| compound | symmetry | case | functional | remark | result | lab value |
|---|---|---|---|---|---|---|
| tapiolite ferrous tantalate | - | (100) facet, film thickness 4.8 Å | PBEsol | - | largest on-site spin moment 3.470 μB | - |
| Cu2AlGaSe4 | I-4, No. 82 | - | PBE | - | a-axis length 5.663 Å; c 11.19 Å | - |
| Si5C2Ge3 | Cm, No. 8 | - | MACE-MPA-0 (machine-learned potential) | - | Debye temperature (elastic) 398.8 K | - |
| tau-Ti3Co20B6 | - | neutral Co self-interstitial, 29 atoms per supercell | PBE | doubtful | total spin magnetic moment of the cell 17.35 μB | - |
| VBrCl | Cm | - | r2SCAN+D3(BJ) | - | largest on-site spin moment 2.422 μB | - |
| Co6MoSi6 | P6/mmm, No. 191 | - | PBE | - | electronic density of states near the Fermi level (within about 0.4 eV) 0.661 states/eV per atom; Hill shear modulus 137.5 GPa; aggregate Young's modulus Y (VRH) 341.0 GPa; elastic tensor component C11 386.4 GPa; elastic tensor component C12 113.5 GPa; elastic tensor component C13 118.9 GPa | - |
| YSc2In2N5 | Immm, No. 71 | - | PBE | doubtful: it includes the strain energy of another functional's geometry | E_f -1.12 eV/atom | - |
| cubic ReO3 | Pm-3m | neutral Re vacancy, 32-atom cell | rev-vdW-DF2 | - | electronic density of states near the Fermi level (within about 0.4 eV) 0.411 states/eV per atom | - |
| PrAu2Al2 | P4/nmm | - | PBEsol | - | a-axis length 4.370 Å; c 10.38 Å; mass density 9.867 g cm⁻³; average nearest-neighbor distance ⟨d_NN⟩ 2.685 Å; minimum distance between any two atoms 2.479 Å | - |
| Hf5ZrN6 | C2/m | (100) surface, 20.3 Å film | rev-vdW-DF2 | - | vacuum work function 2.59 eV | - |
| InZnSiN3 | Cc, No. 9 | - | PET-OMat-S (machine-learned potential) | - | B_0 157 GPa | - |
| CdBrI | P3m1 | sheet, 1 layer | PBE+D3 | doubtful | conduction band minimum below the vacuum level 3.94 eV | - |
| GaAlP2 | P3m1, No. 156 | Mg-for-Al substitution (site 2 of 3), 1-in-9 replacement | r2SCAN+rVV10 | doubtful: it includes the strain energy of another functional's geometry | substitution energy 1.33 eV | - |
| TiVO4 | Cmmm, No. 65 | (010) facet, film thickness 13.2 Å | r²SCAN | - | electronic density of states near the Fermi level (within about 0.2 eV) 0.305 states/eV per atom; spin polarization near E_F 100 %; largest on-site spin moment 1.152 μB | - |
| LiC6 | P6/mmm | - | PBE+D3 | doubtful: it includes the strain energy of another functional's geometry | E_f -0.10 eV/atom | - |
| Heusler Co2MnGa | - | Zn-for-Ga substitution, 1-in-8 replacement | PBE | - | total spin magnetic moment of the cell 32.2 μB; largest on-site spin moment 2.740 μB | - |
| MgS (magnesium monosulfide) | P6_3mc, No. 186 | P-for-S substitution (site 4 of 4), 1-in-24 replacement | PBEsol | - | total spin magnetic moment of the cell 1 μB; largest on-site spin moment 0.358 μB | - |
| KInS2 | R-3m, No. 166 | (11-20) facet, film thickness 3.9 Å | PBEsol | - | conduction band minimum below the vacuum level 2.67 eV | - |
| Cs2MgCdBr6 | P-3m1, No. 164 | (10-10) facet, film thickness 13.1 Å | LDA | - | conduction band minimum below the vacuum level 2.82 eV | - |
| Pb4S3O | - | sheet | SCAN | - | conduction band minimum below the vacuum level 2.96 eV | - |
| Au4Pb2AsP2Sb | Cm, No. 8 | - | PET-MAD-S 1.6 (machine-learned potential) | - | Hill shear modulus 17.52 GPa; aggregate Young's modulus Y (VRH) 47.97 GPa; max. Γ phonon freq. (computed cell) 403.7 cm-1 | - |
| InGa3O6 | R3, No. 146 | - | PBE | - | mass density 6.462 g cm⁻³; average nearest-neighbor distance ⟨d_NN⟩ 1.975 Å; a-axis length 5.189 Å; c 13.88 Å; average distance from Ga to its 6 nearest neighbors 2.040 Å | - |
| InGa2AlP3Sb | Pm, No. 6 | - | MACE-MPA-0+D3(BJ) (machine-learned potential) | - | volume 23.4 Å^3/atom | - |
| CdCl2 | R-3m | sheet, 1 layer | rev-vdW-DF2 | - | E_f -1.18 eV/atom | - |
| In2Ga4P3Sb3 | Pmm2, No. 25 | neutral O at an interstitial site, 24 atoms per supercell | r²SCAN | - | maximum host-atom displacement 0.410 Å | - |
| Ta4Nb3MoC6 | Pm, No. 6 | - | PET-OMat-S (machine-learned potential) | - | volume 12.4 Å^3/atom | - |
| FeCu4Al5 | P4/mmm | Ni substituting for Fe, 1 in 4 | r²SCAN | - | electronic density of states near the Fermi level (within about 0.4 eV) 0.265 states/eV per atom | - |
| rutile WO2 | P42/mnm | (100) surface, 9.9 Å film | LDA | - | average nearest-neighbor distance ⟨d_NN⟩ 1.926 Å; slab thickness between the outermost nuclei 10.00 Å; minimum distance between any two atoms 1.874 Å | - |
| Mg3ZnCd2Te6 | Cm | (010) surface, 13.6 Å film | r²SCAN | - | γ_surf 0.33 J/m2 | - |
| FeAl6 | Cmcm | - | PBEsol | - | a-axis length 7.383 Å; b lattice parameter 6.435 Å; c 8.732 Å | a = 7.437 Å (diffraction, on the paper's own axes) |
| TiO2-II | Pbcn | (001) surface, 9.8 Å film | SevenNet-l3i5 (machine-learned potential) | - | γ_surf 0.89 J/m2 | TiO2 (rutile, P42/mnm): mean surface energy = 2.2 J/m² (anhydrous surface) |
| ScInGa2N4 | Pm, No. 6 | - | PBE | - | ⟨ε_∞⟩ 6.720 | - |